Simulation summary

* In$_{2}$GaSbAs$_{2}$ (Imm2): r²SCAN calculated band gap 0.0 eV
* TiVO$_{4}$ (I-4m2), started as F222: PBEsol+U magnetic moment 0.2 μB/atom
* LuSi$_{2}$TaO$_{8}$ (I-4), -1.2% biaxial strain in the (001) plane: MACE-MPA-0+D3(BJ) (machine-learned potential) energy relative to the unstrained cell 4.322 meV/atom, mean in-plane stress, positive in tension -5.916 GPa
* Ga4Te3Se (P-6m2): r2SCAN+D3(BJ) density 5.306 g/cm³, mean distance to the nearest neighbour 2.521 Å, lattice constant a 3.998 Å, lattice constant c 33.49 Å
* InGa$_{2}$As$_{2}$P (P3m1): GGA-PBE (remark: doubtful: it includes the strain energy of another functional's geometry) formation energy -0.3 eV/atom
* RuCoNi$_{2}$Si$_{8}$ (P4mm), +1% biaxial strain in the (001) plane: GGA-PBE density of states within about 0.4 eV of the Fermi level 0.305 states/eV per atom, energy relative to the unstrained cell 1.436 meV/atom, mean in-plane stress, positive in tension 1.529 GPa
* In$_{3}$ScO$_{6}$ (R3): GGA-PBE (remark: doubtful) hole mass (harmonic mean over directions) 2.005 m_e
* NaCs2SbCl6 double perovskite: r²SCAN volume 31 Å³/atom
* Al$_{4}$PAs$_{3}$ (R3m), +1.5% biaxial strain in the (0001) plane: GGA-PBEsol static dielectric constant 12
* GeSb$_{2}$S$_{4}$ (R3m), +4.5% uniaxial strain along [11-20]: rev-vdW-DF2 lattice constant a 3.868 Å, lattice constant c 37.11 Å, density 4.481 g/cm³, mean distance to the nearest neighbour 2.641 Å, shortest distance from S to its first shell of neighbours 2.488 Å, longest distance from S to its first shell of neighbours 2.931 Å
* ScAlO$_{3}$ (scandium orthoaluminate) (Cm): MACE-MPA-0 (machine-learned potential) shear modulus (Hill average) 68.07 GPa, Young's modulus (Hill average) 178.5 GPa, Poisson's ratio (Hill average) 0.311, longitudinal speed of sound in a polycrystal 8.294 km/s, transverse speed of sound in a polycrystal 4.342 km/s, elastic Debye temperature 649.5 K [experiment: ScAlO3 (perovskite, Pnma): shear modulus = 140 GPa (isotropic aggregate value), longitudinal speed of sound = 10.08 km/s (isotropic aggregate), transverse speed of sound = 5.72 km/s (isotropic aggregate)]
* cubic caesium lead chloride (Pm-3m): RPBE shear modulus (Hill average) 8.75 GPa, Young's modulus (Hill average) 22.69 GPa, elastic constant C11 40.04 GPa, elastic constant C12 7.88 GPa, elastic constant C44 5.68 GPa [experiment: shear modulus = 5.67 GPa (cubic perovskite, single crystal, 323 K, isotropic Hill average from single-crystal elastic constants, ultrasonic pulse), C44 = 5.04 GPa (by ultrasound)]